| formula | space group | case | experimental value | functional | remark | formation enthalpy [eV atom⁻¹] |
|---|---|---|---|---|---|---|
| MgAs$_2$O$_6$ | No. 113 | - | - | PBEsol | doubtful: two programs disagree under PBEsol | -1.55 |
| Bi$_2$BaO$_6$ | No. 162 | - | - | SCAN | doubtful: it includes the strain energy of another functional's geometry | -1.45 |
| Al$_2$GaInN$_4$ | No. 156 | - | - | LDA | doubtful: it includes the strain energy of another functional's geometry | -1.06 |
| CdFe$_6$Si | No. 166 | - | - | r²SCAN | - | 0.08 |
| RuGe$_4$ | No. 152 | - | - | LDA | doubtful: it includes the strain energy of another functional's geometry | -0.12 |
| HgPbS$_2$ | No. 123 | - | - | BEEF-vdW | - | -0.25 |
| Ga$_2$Cu$_3$Ni$_3$ | No. 47 | - | - | BEEF-vdW | - | -0.22 |
| PbTl$_2$Br$_4$ | No. 12 | - | - | vdW-DF3-opt2 | doubtful: it includes the strain energy of another functional's geometry | -1.08 |
| MgAg2SiTe4 | I-42m | - | - | AM05 | doubtful: it includes the strain energy of another functional's geometry | -0.21 |
| Pt$_2$SnHfSe$_8$ | No. 10 | - | - | r²SCAN+rVV10 | - | -0.68 |
| Fe5Hg | Cmmm | - | - | r²SCAN | - | 0.21 |
| Zn$_2$PbCaO$_2$S$_2$ | No. 156 | - | - | vdW-DF-cx | - | -1.57 |
| AuAgAl$_2$O$_4$ | No. 187 | - | - | PBEsol | - | -2.02 |
| Zr4AuC2As | P-6m2 | - | - | PBEsol | - | -0.91 |
| BaPd4O8 | R-3m | - | - | PBEsol | - | -0.81 |
| AgGaSO | P1 | P1 order with 60% unlike pairs | - | PBEsol | doubtful: a label or description may not fit the structure that was computed | -0.85 |
| CdTaI$_4$ | No. 12 | - | - | revTPSS | doubtful: it includes the strain energy of another functional's geometry | -0.30 |
| ScAgSi | P-62m | - | - | PBEsol | - | -0.62 |
| CsAsH$_4$ | No. 5 | - | - | HSE06 | doubtful: it includes the strain energy of another functional's geometry | 0.01 |
| Pb$_4$ZnS$_4$Se | No. 160 | - | - | mBEEF | doubtful: it includes the strain energy of another functional's geometry | -0.49 |
| Ag$_2$CaBaTe$_2$F$_2$ | No. 99 | - | - | r²SCAN | - | -2.12 |
| Nb2ReS3Se3 | P3m1, no. 156 | - | - | r²SCAN+D3(BJ) | - | -0.78 |
| Ca$_2$SrTe$_3$ | No. 15 | - | - | MACE-MPA-0 (machine-learned potential) | - | -1.70 |
| CuSrOF | No. 129 | - | - | SevenNet-0 (machine-learned potential) | - | -2.04 |
| CsCl-type YSb | Pm-3m | - | YSb (Fm-3m): formation enthalpy -1.292 eV/atom (powder, high-temperature direct synthesis calorimetry) | r²SCAN | - | -0.95 |
| AuNi$_2$Zn$_9$ | No. 123 | - | - | HSE06 | doubtful: it includes the strain energy of another functional's geometry | -0.15 |
| SnNa$_2$MgS$_4$ | No. 111 | - | - | HSE06 | - | -1.04 |
| MnFrP | No. 129 | - | - | PBEsol | - | -0.39 |
| Sc$_4$AsS$_4$ | No. 12 | - | - | TPSS | doubtful: it includes the strain energy of another functional's geometry | -1.92 |
| Fe$_3$Mn$_8$Nb | No. 156 | - | - | r²SCAN | doubtful: it relaxed to a cell whose proportions differ from the given one's by over 8% | 0.19 |
| Ni$_5$IrWTa | No. 38 | - | - | RPA@r²SCAN | - | -0.22 |
| In$_2$Sr$_3$O$_6$ | No. 139 | - | - | r²SCAN | - | -2.46 |